DFT results

compound	symmetry	system	functional	remark	result	experimental value
ordered Si0.5Sn0.5	No. 156	-	DFT-PBE	-	lattice parameter a 4.286 Å; unit-cell parameter c 14.01 Å; ρ_calc 4.376 g/cm3; average nearest-neighbor distance 2.557 Å; shortest Sn–X distance (X in the first shell) 2.623 Å; longest center-to-vertex distance in the Sn coordination polyhedron 2.880 Å	-
LaMnFe	No. 74	-	MACE-MPA-0 (machine-learned potential)	-	K_0 77 GPa	-
ordered Mg0.25Zn0.75O	No. 38	-0.8% uniaxial deformation along [010]	DFT (r2SCAN)	-	strain energy per atom 0.279 meV atom⁻¹; uniaxial stress (+ tensile, − compressive) -0.911 GPa	-
NiCu7	No. 65	at a pressure of 12 GPa	DFT-PBE	-	lattice parameter a 5.022 Å; b 7.034 Å; unit-cell parameter c 5.021 Å; ρ_calc 9.429 g/cm3; average nearest-neighbor distance 2.496 Å; shortest Ni–X distance (X in the first shell) 2.495 Å	-
ordered AlTe0.375Se0.375S0.25	No. 156	-	MACE-MPA-0+D3(BJ) (machine-learned potential)	-	ΔH_f -0.54 eV atom⁻¹	-
orthorhombic MgSiN2	No. 33	[001], [010] shear strain component = +1.2%	WC	-	electron effective mass 0.35 m₀	-
Hf2N2FBr	-	free-standing 2D crystal	HSE06@PBE	-	calculated E_g 3.72 eV	-
tetragonal perovskite SrRuO3	No. 140	-	DFT-PBEsol	-	electronic density of states near the Fermi level (within about 0.2 eV) 0.544 states/eV per atom; spin polarization around the Fermi energy -18.08 %; maximum local spin moment 0.848 μ_B	SrRuO3 (Pnma): ordered moment = 1.4 μB (for Ru, neutron powder diffraction)
ScYN2	No. 166	-	PET-OMat-S (machine-learned potential)	without LO-TO splitting	maximum zone-center phonon frequency (no LO-TO splitting) 587 1/cm	-
AlCd2	No. 139	lattice parameters set to AlAu2 values	DFT-PBE	-	lowest zone-center optical phonon frequency (negative if imaginary) 138.0 1/cm	-
HfSi3C2Ge2	No. 160	-	PET-OMat-S (machine-learned potential)	-	K_0 117 GPa	-
NaCl-type NbC	-	lattice parameters set to NbN values	DFT-PBE	-	elastic stiffness coefficient c44 174.4 GPa	unstrained NbC (rock salt, Fm-3m): C44 = 150 GPa (single crystal)
ordered W0.5Mo0.5O3	-	free-standing 2D crystal, ε_yy = +2%, other strain components zero, y in-plane and ⊥ shortest lattice vector	HSE06@PBE	-	calculated E_g 3.27 eV	-
Ta4VCN4	No. 8	-	PET-MAD-S 1.6 (machine-learned potential)	-	G_VRH 223.7 GPa; polycrystalline Young's modulus (Hill) 531.7 GPa; isotropic Poisson ratio (VRH) 0.189; longitudinal sound velocity v_l (polycrystalline) 6.621 km s⁻¹; polycrystalline transverse sound velocity 4.102 km s⁻¹; Debye temperature from elastic wave velocities 614.4 K	-
TaN	P63mc	-	CHGNet 0.3.0 (machine-learned potential)	doubtful: it relaxed to a cell whose proportions differ from the given one's by over 8%	atomic volume 13.3 Å³/atom	TaN (P6/mmm): volume = 11.28 Å³/atom (diffraction)
Co3NiCu4	No. 5	+1% biaxial strain parallel to (100), zero out-of-plane strain	DFT-PBEsol	-	average nearest-neighbor distance 2.473 Å; shortest Ni–X distance (X in the first shell) 2.460 Å; longest center-to-vertex distance in the Ni coordination polyhedron 2.530 Å	-
Mo3CrCN3	No. 6	at a pressure of 6 GPa	DFT-PBEsol	-	lattice parameter a 5.484 Å; b 2.805 Å; unit-cell parameter c 5.552 Å; ρ_calc 8.778 g/cm3; average nearest-neighbor distance 2.091 Å; shortest Mo–X distance (X in the first shell) 2.085 Å	-
ordered Sn1.5Ge1.5N4	No. 146	-	DFT-PBEsol	-	calculated E_g 0.67 eV	-
AlB2P3	No. 187	-	PBE+D3(BJ)	-	atomic volume 15.4 Å³/atom	-
CdSnSe2	No. 99	-	DFT (LDA)	doubtful	electronic density of states near the Fermi level (within about 0.2 eV) 0.259 states/eV per atom	-
HfTaZrN3	No. 156	-	PET-OMat-S (machine-learned potential)	-	G_VRH 116.0 GPa; polycrystalline Young's modulus (Hill) 304.3 GPa; elastic stiffness coefficient c11 413.5 GPa; elastic stiffness coefficient c12 174.1 GPa; elastic stiffness coefficient c13 221.2 GPa; elastic stiffness coefficient c33 364.1 GPa	-
Sb2SiO5	No. 44	-	PBE+D3(BJ)	-	orientationally averaged effective hole mass (harmonic average) 2.286 m₀	-
In5Bi	No. 166	-	PET-OMat-S (machine-learned potential)	doubtful: it relaxed to a cell whose proportions differ from the given one's by over 8%; without LO-TO splitting	maximum zone-center phonon frequency (no LO-TO splitting) 111 1/cm	-
LaPbAlTiO6	No. 129	-	SCAN	doubtful: it includes the strain energy of another functional's geometry	ΔH_f -3.14 eV atom⁻¹	-